r2SCAN gives NbMoCo$_{2}$Si$_{2}$ [#31] (remark: doubtful: the average over energy may be far from the value at the Fermi level itself, and can even change the other way) a DOS near E$_{F}$ (about ±0.4 eV) of 0.589 states/eV per atom.
r2SCAN predicts that a neutral iodine interstitial (I$_{i}$) in Rb$_{2}$O$_{6}$IBr [#160] (30 atoms/cell) has a calculated widest band gap in the vicinity of the Fermi level of 1.548 eV and a calculated E$_{gap}$ (HOMO-LUMO) of 0.000 eV.
PBE predicts that substitutional carbon on the phosphorus site (C$_{P}$) in GaAl$_{3}$P$_{2}$Sb$_{2}$ [#115] (sublattice concentration 1/8) has a substitution energy E$_{sub}$ of 2.1 eV.
PBEsol gives a neutral oxygen interstitial (O$_{i}$) in LaYNb$_{2}$O$_{8}$ [#5] (24-atom supercell, referenced to the pure elements) a formation enthalpy of 1.3 eV.
PBEsol gives substitutional arsenic on the sulfur site (As$_{S}$) (next to 2 Mo and 1 Nb) in a sheet of NbMoS$_{4}$ (doped with 12.5% arsenic) (remark: doubtful: the average over energy may be far from the value at the Fermi level itself, and can even change the other way) a DOS near E$_{F}$ (about ±0.4 eV) of 0.569 states/eV per atom.
LDA predicts that a (110) slab of tin(II) sulfide (SnS) [#62] (9.4 Å slab) (remark: doubtful: it includes the strain energy of another functional's geometry) has an E$_{surf}$ of 0.5 J/m².
In the lab, SiO2 (amorphous) shows an ionisation energy of 9.4 eV. PBEsol predicts that a (001) slab of α-cristobalite silicon dioxide (8.8 Å slab) has an ionization potential (IP) of 8.1 eV.
PBEsol gives LiCuAgTeS$_{3}$I [#1] an electron effective mass of 0.36 m₀.
r2SCAN predicts that LiMnNbO4 [P4322] (remark: doubtful: it includes the strain energy of another functional's geometry) has an E$_{f}$ of -2.5 eV per atom.
PBEsol gives a (110) slab of CaGa$_{2}$C$_{2}$ [#10] (7.7 Å slab) (remark: doubtful: it includes the strain energy of another functional's geometry) an E$_{surf}$ of 0.4 J/m².
PBEsol gives a neutral vacancy on the thallium sublattice (V$_{Tl}$) in ZnTlGaO$_{4}$ [#160] (28 atoms/cell) a net spin magnetization integrated over the cell of 3.001 μ_B and a maximum site-projected spin moment of 0.403 μ_B.
PBE+D3(BJ) gives a two-dimensional structure of V$_{2}$PAsS$_{6}$ [#8] (1 ML) a DOS near E$_{F}$ (about ±0.2 eV) of 0.523 states/eV per atom, a DOS spin polarization near E$_{F}$ of 99.97 % and a maximum site-projected spin moment of 1.800 μ_B.
r2SCAN predicts that ZrTi3Si8 [C222] has a DOS near E$_{F}$ (about ±0.4 eV) of 0.329 states/eV per atom.
LDA gives a sheet of Mo3WS8 an ionization potential (IP) of 6.1 eV.
PBE+D3(BJ) predicts that a sheet of CaHBr [P4/nmm] (2 layers) has a calculated E$_{gap}$ of 4.2 eV.
r2SCAN predicts that a (110) slab of gadolinium monosulfide (GdS) [#225] (5.9 Å slab) (remark: not the ground state) has a maximum site-projected spin moment of 7.096 μ_B.
PBE gives a (10$\bar{1}$0) slab of TiCrP [#189] (11.1 Å slab) (remark: doubtful) a mean distance to the closest neighbouring atom of 2.393 Å, an extent of the slab's atomic coordinates along the surface normal of 9.704 Å and a minimum atomic pair distance r$_{min}$ of 2.276 Å.
LDA predicts that WMoVS$_{6}$ [#8] (remark: doubtful: it includes the strain energy of another functional's geometry) has an E$_{f}$ of -1.1 eV per atom.
In experiments on Si (diamond, Fd-3m), the vacancy formation energy is 3.85 eV. PET-OMAD-S (machine-learned potential) predicts that a neutral vacancy (V$_{Si}$) in beta-tin silicon (32-atom supercell, referenced to the pure elements) has a formation enthalpy of 1.2 eV.
PBEsol predicts that CsFe$_{2}$SiAs [#107] has a cell parameter a of 3.661 Å and a length of lattice vector c of 15.49 Å.
HSE06@PBE predicts that a (10$\bar{1}$0) slab of rubidium hexafluorostannate (Rb$_{2}$SnF$_{6}$) [#164] (5.4 Å slab) has an ionization potential (IP) of 9.0 eV.
PBE predicts that a (100) slab of Ti$_{2}$Co$_{4}$AgAl [#65] (6.0 Å slab) has a DOS near E$_{F}$ (about ±0.2 eV) of 0.650 states/eV per atom.
In the lab, ScRh (Pm-3m) shows a volume of 16.45 Å³/atom (diffraction). PBEsol predicts that B2 ScRh has a volume of 16 Å³ per atom.
r²SCAN+rVV10 predicts that L12-ordered NiPt$_{3}$ (remark: doubtful: the average over energy may be far from the value at the Fermi level itself, and can even change the other way) has a DOS near E$_{F}$ (about ±0.4 eV) of 1.194 states/eV per atom.
PBE+U gives a (010) slab of Li$_{2}$FeCoO$_{4}$ [#12] (5.6 Å slab) a magnetic moment per atom of 1.0 Bohr magnetons per atom.
As measured, Al (Fm-3m) has a volume of 16.41 Å³/atom (diffraction). WC predicts that hcp aluminum has a volume of 16 Å³ per atom.
Measurements on bulk NiSi (Pnma) find a band gap of 0 eV (a metal, no gap). vdW-DF-C09 predicts that a (001) slab of MnP-type nickel monosilicide (5.6 Å slab) has a calculated E$_{gap}$ of 0.0 eV.
PBE predicts that TaNbCN [Cm] has a volume of 11 Å³ per atom.
HSE06@PBE gives a neutral vacancy on the sulfur sublattice (V$_{S}$) (site 2 of 8) in HfSn$_{3}$S$_{8}$ [#1] (24 atoms/cell) a calculated widest band gap in the vicinity of the Fermi level of 1.480 eV and a calculated E$_{gap}$ (HOMO-LUMO) of 1.480 eV.
PBE gives VW$_{2}$NbS$_{8}$ [#156] a DOS near E$_{F}$ (about ±0.4 eV) of 0.297 states/eV per atom, a DOS spin polarization near E$_{F}$ of -14.35 % and a maximum site-projected spin moment of 0.822 μ_B.
HSE06@PBE gives a (11$\bar{2}$0) slab of KO$_{3}$Br [#160] (9.1 Å slab) an electron affinity (EA) of 1.8 eV.
HSE06@PBE predicts that GaAlBAs3 [P3m1] has a calculated E$_{gap}$ of 1.0 eV.